Calculated properties

orthorhombic Au2Ru2MoTa (Amm2) was studied in DFT (LDA), where its density of states within about 0.4 eV of the Fermi level equals 0.707 states/eV per atom.
Within mBEEF, rhombohedral AlIn3Sc3N7 (R3m) (remark: doubtful: it includes the strain energy of another functional's geometry) is found to have an energy of formation of -0.93 eV/atom.
tetragonal AgCdBaGe2 (I-4m2) was studied in PET-OMAD-S (machine-learned potential), where its shear modulus (Hill average) equals 32.00 GPa, its Young's modulus (Hill average) equals 80.96 GPa, its elastic constant C11 equals 98.67 GPa, its elastic constant C12 equals 23.66 GPa, its elastic constant C13 equals 46.04 GPa and its elastic constant C33 equals 89.91 GPa.
Pb5S2SeTe2 (C2/m) was studied in DFT-PBEsol (remark: doubtful), where its mean electron mass equals 0.12 m_e.
Within DFT-PBEsol, dolomite-type MgCdC2O6 is found to have a static permittivity of 8.2.
Within SevenNet-l3i5+D3(BJ) (machine-learned potential), CsRb2KS2 (P-4m2) is found to have an energy of formation of -1.14 eV/atom.
orthorhombic VTaGe (Imma) was studied in rVV10, where its density of states within about 0.2 eV of the Fermi level equals 0.738 states/eV per atom.
Within DD-RSH-CAM, rhombohedral Mg3N2 (R-3c) (P = 8 GPa) is found to have a calculated band gap of 2.95 eV. Measurements on Mg3N2 (Ia-3) at ambient pressure find a band gap of 2.8 eV.
rutile TiO2 (P42/mnm) was studied in DFT-r2SCAN, where its volume equals 10.4 Å³/atom. In the lab, it shows a volume of 10.41 Å³/atom (diffraction).
Within MVS, rhombohedral TlScK2I6 (R3) is found to have a hole mass (harmonic mean over directions) of 1.356 m_e.
Within r2SCAN+rVV10, defect chalcopyrite Ga2MnS4 (+3% equibiaxial strain in (001), other strain components zero) is found to have a net moment of 0.71 μB/atom.
Within DFT-r2SCAN, Cs2PtCl2Br2 (Pmm2) (-2% biaxial strain in the (001) plane) is found to have an energy relative to the unstrained cell of 2.434 meV/atom and a mean in-plane stress, positive in tension of -0.505 GPa.
rhombohedral GaNiAuBa (R3m) was studied in DFT (LDA), where its volume equals 22.1 Å³/atom.
rhombohedral PbHgO3 (R3c) was studied in DFT-PBEsol, where its volume equals 14.1 Å³/atom.
rhombohedral SnPbAgNaCl6 (R3) was studied in N12-SX, where its volume equals 29.2 Å³/atom.
Within DFT-PBEsol, monoclinic Au2AsPSe8 (C2) is found to have a hole mass (harmonic mean over directions) of 0.525 m_e.
Bi2VO5 (Cmc21) was studied in DFT-r2SCAN, where its volume equals 15.4 Å³/atom.
Within DFT-r2SCAN, Cu2Sb-type MnGeAl is found to have an energy of formation of 0.18 eV/atom.
Within DFT-PBEsol, tetragonal GaZnTi2 (P4/mmm) is found to have an elastic Debye temperature of 409.5 K.
Within DFT-PBEsol, tetragonal Au2Y3Si (P4/mmm) (constrained to the Y3Au2Ga lattice) is found to have a mean distance to the nearest neighbour of 3.057 Å and a mean distance from the Si site to its 8 nearest neighbours of 3.035 Å.
LiO8 (C2/m) was studied in HSE06+D3(BJ), where its volume equals 10.0 Å³/atom.
Sc2CuAgSe4 (Cm) (at 1.5 GPa) was studied in DFT-PBEsol (remark: without LO-TO splitting), where its top optical phonon equals 276 cm-1.
Within DFT-r2SCAN, rhombohedral Al3InPSb3 (R3m) (-3% strain applied along the [11-20] axis) (remark: without LO-TO splitting) is found to have a top optical phonon of 425 cm-1.
rhombohedral Bi2Sc3 (R-3m) was studied in OFR2, where its energy of formation equals -0.51 eV/atom.
Within WC, rhombohedral HgBeS2 (R3m) (remark: doubtful: it includes the strain energy of another functional's geometry) is found to have an energy of formation of -0.52 eV/atom.
orthorhombic Ga2CaS4 (Cccm) was studied in DFT-HSE06, where its calculated smallest direct gap equals 3.937 eV. Measurements on Ga2CaS4 (orthorhombic, Fddd) find a band gap of 4.2 eV.
Within DFT-r2SCAN, In2Ga3P4Sb (R3m) (-0.8% biaxial strain in the (0001) plane) is found to have a lowest optical phonon at the zone centre (negative if imaginary) of 39.45 cm⁻¹.
rhombohedral CrNa3H6 (R-3) was studied in DFT-HSE06, where its calculated band gap equals 4.70 eV.
Within DFT-PBEsol, LuSbO4 (P2/c) is found to have an energy of formation of -2.41 eV/atom.
half-Heusler ZnLiP (P = 12 GPa) was studied in DFT-r2SCAN, where its volume equals 13.6 Å³/atom. When ZnLiP (F-43m) at ambient pressure is measured, the volume is 16.08 Å³/atom (diffraction).
trigonal SnSi3CGe3 (P3m1) was studied in DFT-PBEsol, where its energy of formation equals 0.22 eV/atom.
Within HISS, tetragonal InCu2Rh (I-4m2) is found to have a density of states within about 0.2 eV of the Fermi level of 0.232 states/eV per atom and a mean Fermi velocity of 10.85 10⁵ m/s.